Computed values

Task: estimate the r²SCAN result for AuBr3Rb [C2/m, monoclinic].
Answer: bulk elastic modulus 13 GPa

Q: What does G0W0 with the Bethe-Salpeter equation (from r2SCAN) give for BeF4LiRb [P6_3, hexagonal]?
A: The calculated optical bandgap at the G0W0/BSE level is 10.27 eV, the lowest zero-momentum exciton energy EX (G0W0/BSE) is 10.32 eV and the calculated excitonic binding energy entering the optical bandgap is 1.80 eV.

Q: What does HSE06+D3 give for I4PdPt [C222_1, orthorhombic]?
A: The E_f is -0.20 eV atom⁻¹.

Experiment gives RbAgF3 (I4/mcm) a volume of 16.94 Å³/atom (diffraction).
Task: estimate the r²SCAN result for RbAgF3 [I4/mcm].
Answer: average volume per atom 16.5 Å^3/atom

Q: What does r2SCAN+rVV10 give for F8Na2U [I4/mmm, tetragonal]?
A: The D_calc is 4.73 g cm⁻³, the decomposition energy (negative if stable) is -56 meV/atom and the cohesive energy of the solid is 4.76 eV atom⁻¹.

Q: What does r2SCAN+rVV10 give for CuLuP2Se6 [P-31c, trigonal]?
A: The calculated electronic band gap is 1.08 eV.

Task: estimate the r²SCAN result for Fe6Zn2C [P4/mmm].
Answer: max. atomic moment 2.85 μ_B, net magnetization 1.67 T, absolute value of the spin polarization at EF 40 % and energy change from FM to the most stable non-FM ordering 40 meV per magnetic atom

Q: What does PBEsol+DMFT at 600 K with a fixed double counting, paramagnetic give for Co2Ni3Zn5 [P4/mmm, tetragonal] (double counting: fixed, kelvin: 600)?
A: The charge gap of the paramagnetic DMFT solution is 0.0 eV, the ratio of the DMFT effective mass to the band mass is 2.2, the γ per formula unit (DMFT) is 39.0 mJ/(mol K²), the DMFT long-time local moment along one axis in the paramagnetic state, maximum over sites is 0.8 μ_B and the largest instantaneous local magnetic moment along one axis from DMFT is 1.49 μ_B.

Task: estimate the r²SCAN result for LaThOF5 [P-6m2].
Answer: calculated electronic band gap 4.71 eV

Q: What does r²SCAN give for BaY2PtO5 [P4/mbm]?
A: The E_f is -2.96 eV atom⁻¹.

In the lab, BiITe (P3m1) shows an optical gap of 0.46 eV (E parallel to c, possibly direct transition).
Q: What does HSE give for BiITe [P3m1, trigonal]?
A: The calculated electronic band gap is 1.70 eV.

Task: estimate the r²SCAN result for O4SbSm [P2/c, monoclinic].
Answer: average volume per atom 13.1 Å^3/atom

Q: What does r²SCAN give for AgYTe2 [P-421m]?
A: The average volume per atom is 29.9 Å^3/atom.

Task: estimate the r²SCAN result for ReTi3 [Fm-3m, cubic].
Answer: E_f -0.23 eV atom⁻¹

Q: What does DD-r2SCANH with spin-orbit coupling give for ordered Cs0.5Rb0.5Cl [Pmma, orthorhombic]?
A: The offset of the lowest direct gap above the band gap computed with DD-r²SCANH is 0.00 eV.

Q: What does r²SCAN give for Lu2Hf4O11 [Cm]?
A: The D_calc is 10.21 g cm⁻³, the decomposition energy (negative if stable) is 66 meV/atom and the cohesive energy of the solid is 7.61 eV atom⁻¹.